Simulation summary

| Compound | Symmetry | Case | Theory | Remark | Formation energy per atom [eV per atom] | experimental value |
|---|---|---|---|---|---|---|
| In2Ga2As3N | Fmm2 | - | revPBE | doubtful: it includes the strain energy of another functional's geometry | -0.13 | - |
| β-tridymite SiO2 | - | - | LDA | - | -3.10 | SiO2 (α-tridymite): formation enthalpy = -909.06 kJ/mol (298 K) |
| TaGeSi | Cm | - | r2SCAN | - | -0.24 | - |
| ordered AlSb0.75P0.25 | P-43m | - | PET-OMat-S (machine-learned potential) | - | -0.22 | - |
| CdI2-type HfSe2 | - | free-standing 2D crystal, layer count 1 | PBE+D3(BJ) | - | -1.23 | - |
| CsCdBr3 | P63/mmc | - | r²SCAN+D4 | doubtful: it includes the strain energy of another functional's geometry | -1.64 | formation enthalpy = -743 kJ/mol (powder, 298.1 K, solution calorimetry) |
| Li2SO | P63mc | - | PBE+D3(BJ) | - | -1.23 | - |
| TaNbWSe4S2 | Cm | free-standing 2D crystal, layer count 1 | PET-MAD-S 1.6 (machine-learned potential) | doubtful: it includes the strain energy of another functional's geometry | -0.93 | - |
| AuAgAl | R3m | - | MACE-MPA-0 (machine-learned potential) | - | -0.16 | - |
| CsK3Li2La2Cl12 | P-4m2 | - | PBE | - | -2.12 | - |
| ordered Ga0.5Al0.5Sb | Cm | - | PBEsol | - | 0.03 | - |
| GeSi5 | Imm2 | - | WC | doubtful: it includes the strain energy of another functional's geometry | 0.01 | - |
| SnGeSTe | R3m | - | LDA | doubtful: it includes the strain energy of another functional's geometry | -0.29 | - |
| CsRbZrCl6 | F-43m | - | LDA | doubtful: it includes the strain energy of another functional's geometry | -2.17 | - |
| PbSnO2 | P4mm | free-standing 2D crystal, layer count 1 | r2SCAN | doubtful: it includes the strain energy of another functional's geometry | -1.25 | - |
| rhombohedral Bi2Se3 | - | - | PET-OMat-S+D3(BJ) (machine-learned potential) | - | -0.39 | formation enthalpy = -0.3016 eV/atom (298.15 K) |
| La2Ni3PdZn3Ge3 | P3m1 | - | PBEsol | - | -0.49 | - |
| LaBiAl2O6 | P42/mcm | - | LDA | doubtful: it includes the strain energy of another functional's geometry | -2.96 | - |
| Zr4CoAu | I422 | - | RPBE | doubtful: it includes the strain energy of another functional's geometry | -0.28 | - |
| AlNbAs2Br2 | Pm | free-standing 2D crystal, layer count 1 | PBE+D3(BJ) | - | -0.35 | - |
| LaCu3Ni2 | Cmmm | - | PBEsol | - | -0.22 | LaCu3Ni2 (P6/mmm): formation enthalpy = -107.5 kJ/mol (298 K) |
| GeBi2SeTe3 | R3m | - | PET-OMat-S (machine-learned potential) | doubtful: it includes the strain energy of another functional's geometry | 0.02 | - |
| ordered Hf0.5Zr0.5S2 | P2/m | - | optB88-vdW | - | -1.89 | - |
| MnP-type PdSi | Pnma | - | SevenNet-0 (machine-learned potential) | doubtful: it relaxed to a cell whose proportions differ from the given one's by over 8% | -0.55 | formation enthalpy = -57.7 kJ/mol (298 K) |
| Pd4Pt2Ge3 | Amm2 | - | PBE | - | -0.50 | - |
| Rb2AgInBr3Cl3 | Fmm2 | - | revPBE+D3(BJ) | - | -1.45 | - |
| LaNbO4 | P2/c | - | r2SCAN | - | -3.48 | - |
| VPtSe2Te2 | Cm | free-standing 2D crystal, layer count 1 | PBE+D3(BJ) | - | -0.27 | - |
| InSb3Se4TeS | - | free-standing 2D crystal | PET-OMAD-S (machine-learned potential) | - | -0.24 | - |
| hexagonal MoP | - | - | PBEsol | doubtful: it includes the strain energy of another functional's geometry | -0.75 | - |
| PbSnSe2 | R-3m | - | r²SCAN+rVV10+SOC | doubtful: it includes the strain energy of another functional's geometry | -0.50 | - |
| Zr6C2PN | R3 | - | PBE | - | -0.93 | - |